Relaxed structures from a DFT study of interstitial Ta in InAs (F-43m)

They can include metastable forms and reference structures, such as a clean host or a free molecule. Learned potentials proposed many of the starting structures, and made any amorphous part.

A periodic cell (As27In27Ta, charge +1), relaxed in r2SCAN+rVV10 with forces of up to 0.15 eV/Å left:
55
Lattice="9.1235 0 -9.1235 0 9.1235 -9.1235 9.1235 9.1235 0" pbc="T T T"
In 15.226 15.231 -18.207
In 9.183 9.16 -18.132
As 10.684 10.711 -16.651
As 13.724 13.704 -16.687
As 16.718 16.75 -16.669
In 9.126 6.083 -15.189
In 9.103 12.178 -15.153
In 12.234 15.219 -15.211
As 13.797 10.435 -13.794
As 10.637 7.598 -13.681
As 16.739 13.659 -13.742
As 7.608 10.665 -13.606
As 10.819 13.585 -13.504
As 13.532 16.787 -13.509
In 15.312 15.207 -12.274
In 12.174 6.116 -12.152
In 12.267 11.73 -12.2
In 9.095 3.086 -12.129
In 9.107 9.076 -12.145
Ta 12.191 14.951 -11.983
As 13.801 13.43 -10.89
As 10.595 16.993 -10.874
As 10.643 4.595 -10.638
As 7.57 7.572 -10.631
As 13.719 7.598 -10.625
As 10.635 10.537 -10.584
As 16.771 10.618 -10.604
As 4.577 10.771 -10.609
As 7.607 13.722 -10.612
In 5.996 9.093 -9.169
In 11.957 15.212 -9.234
In 12.155 3.12 -9.079
In 9.119 6.079 -9.105
In 12.195 9.059 -9.068
In 9.117 12.152 -9.143
In 6.146 2.999 -9.043
As 4.468 7.52 -7.73
As 7.571 10.599 -7.676
As 7.612 4.571 -7.563
As 10.644 7.567 -7.552
As 13.659 10.646 -7.572
As 10.572 13.733 -7.641
In 3.043 3.173 -6.157
In 6.027 6.113 -6.138
In 3.033 9.032 -6.15
In 9.107 9.139 -6.108
In 6.101 12.116 -6.108
In 6.1 0.072 -6.036
As 10.542 10.84 -4.72
As 4.555 4.609 -4.572
As 7.619 7.564 -4.623
In 2.953 0.424 -3.106
In 6.085 3.128 -3.036
In 9.059 6.144 -2.978
In 6.181 9.062 -3.008

A periodic cell (As27In27Ta, charge +1), relaxed in r2SCAN+rVV10 with forces of up to 0.14 eV/Å left:
55
Lattice="9.1235 0 -9.1235 0 9.1235 -9.1235 9.1235 9.1235 0" pbc="T T T"
As 13.75 13.685 -16.796
As 10.619 10.714 -16.651
As 16.724 16.786 -16.674
In 9.124 6.104 -15.205
In 12.163 9.148 -15.227
In 15.159 12.165 -15.17
As 10.987 13.597 -13.844
As 10.636 7.641 -13.687
As 13.857 10.44 -13.692
As 16.783 13.636 -13.729
As 7.575 10.698 -13.628
As 13.62 16.72 -13.643
In 6.246 6.056 -12.22
In 12.188 6.16 -12.166
In 9.125 9.149 -12.165
In 12.37 11.905 -12.223
Ta 12.065 15.121 -12.152
In 9.155 3.04 -12.128
In 9.836 13.881 -11.091
As 13.686 13.708 -10.775
As 10.666 4.618 -10.665
As 13.715 7.676 -10.656
As 7.582 7.649 -10.642
As 4.421 10.598 -10.637
As 10.568 10.751 -10.637
As 16.893 10.614 -10.513
As 7.403 13.479 -10.434
In 2.576 6.773 -9.307
In 9.131 6.11 -9.154
In 12.157 9.203 -9.187
In 6.153 3.052 -9.094
In 12.103 3.078 -9.095
In 15.223 6.201 -9.1
In 0.266 8.929 -9.083
In 5.953 9.075 -9.136
In 8.954 12.008 -8.808
As 10.573 13.861 -7.797
As 10.596 7.71 -7.664
As 7.592 4.662 -7.593
As 4.489 7.541 -7.598
As 13.638 10.726 -7.628
As 7.45 10.449 -7.463
In 12.218 6.166 -6.351
In 3.048 3.31 -6.236
In 6.099 0.136 -6.115
In 9.052 3.112 -6.066
In 6.19 6.218 -5.982
In 9.085 9.064 -5.958
As 10.611 10.846 -4.768
As 4.581 4.65 -4.568
As 7.937 7.439 -4.264
In 11.965 9.316 -3.163
In 5.942 3.01 -3.038
In 6.334 9.077 -2.96
As 9.978 7.578 -2.524
